DFT results

According to HISS, SrCaIrPtSn4 (space group Amm2) has a cell volume per atom of 23.2 Å³/atom.
At the PBEsol level, orthorhombic Au<sub>3</sub>InSn<sub>3</sub>Bi (space group No. 47) shows a cell volume per atom of 24.4 Å³/atom.
At the r2SCAN level, tetragonal Au<sub>3</sub>BiSe<sub>4</sub> (space group No. 121) shows a cell volume per atom of 27.7 Å³/atom.
Measurements on unstrained TeO2 (P41212) find a volume of 14.66 Å³/atom (diffraction). At the LAK level, paratellurite (tellurium(IV) oxide) (biaxially strained by +2% in the (001) plane) shows a cell volume per atom of 16.0 Å³/atom.
At the MACE-MPA-0+D3(BJ) (machine-learned potential) level, tetragonal KBaHgSb (space group No. 131) shows a cell volume per atom of 34.7 Å³/atom.
According to PBEsol, orthorhombic ordered Os<sub>2</sub>Si<sub>1.5</sub>Ge<sub>1.5</sub> (space group No. 21) has a cell volume per atom of 14.6 Å³/atom.
At the EAM (force field) level, hexagonal TiCo<sub>7</sub> (space group No. 187) shows a cell volume per atom of 11.9 Å³/atom.
According to r2SCAN, tetragonal La<sub>2</sub>As (space group No. 139) has a cell volume per atom of 28.9 Å³/atom.
At the BEEF-vdW level, LaInHgS3 (space group Cmcm) shows a cell volume per atom of 31.0 Å³/atom.
At the PBEsol level, CdHg2Zn2S5 (space group R3m) (at 4 GPa) shows a cell volume per atom of 21.4 Å³/atom.
Experiment gives C2H12B2N2 (P21/c) a volume of 7.55 Å³/atom (100 K, diffraction). According to rVV10, monoclinic C<sub>2</sub>H<sub>12</sub>B<sub>2</sub>N<sub>2</sub> (space group No. 14) has a cell volume per atom of 7.2 Å³/atom.
According to SCAN, Li2BaNb2O7 (space group I4/mmm) has a cell volume per atom of 12.1 Å³/atom.
At the LDA level, PbBe3S3Se (space group Pmm2) shows a cell volume per atom of 18.1 Å³/atom.
According to r2SCAN, cubic NbNi<sub>3</sub>Te<sub>4</sub> (space group No. 215) has a cell volume per atom of 23.8 Å³/atom.
At the EAM (force field) level, L21 TaCo<sub>2</sub>Al (biaxially strained by +1% in the (001) plane) shows a cell volume per atom of 13.7 Å³/atom.
According to HSE06, orthorhombic Nb<sub>2</sub>VNi (space group No. 40) (+1.6% axial strain in the [010] direction) has a cell volume per atom of 15.0 Å³/atom.